First-principles data

* Y2TaNbO8 (space group C2), -1.5% biaxial strain in the (100) plane: DFT (PBEsol) (remark: doubtful) electron effective mass 1.98 m₀
* monoclinic nickel diphosphide, -0.8% biaxial strain in the (100) plane: DFT (PBEsol) min. optical phonon freq. at Γ (imag. as negative) 95.05 cm^-1
* cubic indium metal (In) (space group Im3̄m, cubic): LAK V/N 30 Å³/atom [expt.: In (I4/mmm): volume = 25.49 Å³/atom (diffraction)]
* Rh2Sb (space group Fm-3m): DFT (PBEsol) elastic tensor component C44 52.17 GPa, ν_H 0.359, isotropic aggregate V_P 5.019 km/s, S-wave velocity of the polycrystalline material 2.355 km/s, θ_D^el 303.0 K
* cubic CsRbZrCl₆ (space group F4̄3m, cubic): SevenNet-0 (machine-learned potential) isotropic aggregate V_P 2.125 km/s, S-wave velocity of the polycrystalline material 1.018 km/s, θ_D^el 106.0 K
* monoclinic Ba₂ZrSnO₆ (space group C2/m, monoclinic), on the lattice of Pb2ZrSnO6: DFT (PBEsol) electron effective mass 0.40 m₀
* trigonal CoAgCu (space group P3m1, trigonal): PET-OMat-S (machine-learned potential) elastic tensor component C44 36.50 GPa, ν_H 0.346, isotropic aggregate V_P 4.490 km/s, S-wave velocity of the polycrystalline material 2.179 km/s, θ_D^el 305.1 K
* tetragonal zinc aluminum selenide (ZnAl₂Se₄) (space group I4̄, tetragonal), -3% uniaxial strain along [001]: r2SCAN meta-GGA min. optical phonon freq. at Γ (imag. as negative) 85.76 cm^-1